laurionite-type Sr(OH)I
functional: r2SCAN meta-GGA
volume: 22 Å³ per atom

Ba2YAlTe5 (#36)
functional: r2SCAN+rVV10
volume: 35 Å³ per atom

Sr4Cu2O7 (#14)
functional: r2SCAN meta-GGA
volume: 14 Å³ per atom

Cu2MnSnTe4 (#121)
functional: r2SCAN+rVV10
volume: 29 Å³ per atom

CaAg2O4 (#88)
functional: r2SCAN meta-GGA
volume: 13 Å³ per atom

Mg3BN3 (P63/m)
functional: r2SCAN meta-GGA
volume: 10 Å³ per atom
expt.: Mg3BN3 (P63/mmc): volume 12.46 Å³/atom (diffraction)

Y3MnAlS7 (#173)
functional: r2SCAN meta-GGA
volume: 21 Å³ per atom

NdAlH6 (#166)
functional: r2SCAN meta-GGA
volume: 9 Å³ per atom

ordered Mg0.75Cd0.25O (#31)
functional: r2SCAN meta-GGA
volume: 13 Å³ per atom

shandite-type Ni3In2Se2
functional: r2SCAN meta-GGA
volume: 17 Å³ per atom

MgCdTeSe (Cc)
functional: r2SCAN+rVV10
volume: 30 Å³ per atom

FeSi-type RuGe
functional: r2SCAN meta-GGA
volume: 14 Å³ per atom

Ba3HfZr2O9 (#164)
functional: r2SCAN meta-GGA
volume: 15 Å³ per atom

BaMo2O5(SeO3)2 (#36)
functional: r2SCAN meta-GGA
volume: 16 Å³ per atom

Si64Se (#215)
functional: r2SCAN meta-GGA
volume: 20 Å³ per atom

BaSbF7 (P-1)
functional: r2SCAN meta-GGA
volume: 15 Å³ per atom

Mg2Ti7O15 (#11)
functional: r2SCAN+U
volume: 12 Å³ per atom

AsSe2 (C2)
functional: r2SCAN+rVV10
volume: 26 Å³ per atom

AgScV2O7 (C2)
functional: r2SCAN meta-GGA
volume: 14 Å³ per atom

GdNi2O4 (Fd-3m)
functional: r2SCAN meta-GGA
volume: 12 Å³ per atom

AgAu2O4 (I41/a)
functional: r2SCAN meta-GGA
volume: 13 Å³ per atom

KBPO4F (#9)
functional: r2SCAN meta-GGA
volume: 13 Å³ per atom

Al3BC3 (#185)
functional: r2SCAN meta-GGA
volume: 11 Å³ per atom

YFeTeO6 (#163)
functional: r2SCAN+U
volume: 12 Å³ per atom

Ca3IrN3 (#63)
functional: r2SCAN meta-GGA
volume: 16 Å³ per atom

BSe (#166)
functional: r2SCAN+rVV10
volume: 16 Å³ per atom

V3Te4 (#12)
functional: r2SCAN meta-GGA
volume: 25 Å³ per atom
expt.: volume 22.29 Å³/atom (diffraction)

BaSn2F6 (#15)
functional: r2SCAN meta-GGA
volume: 18 Å³ per atom

CsBaPS4 (#62)
functional: r2SCAN+rVV10
volume: 28 Å³ per atom

SmTiO3Cl (#12)
functional: r2SCAN meta-GGA
volume: 16 Å³ per atom
expt.: volume 15.44 Å³/atom (diffraction)

BaIn2Te2S2 (#66)
functional: r2SCAN+rVV10
volume: 33 Å³ per atom

Ga2Al2As2O9 (Pbam)
functional: r2SCAN meta-GGA
volume: 12 Å³ per atom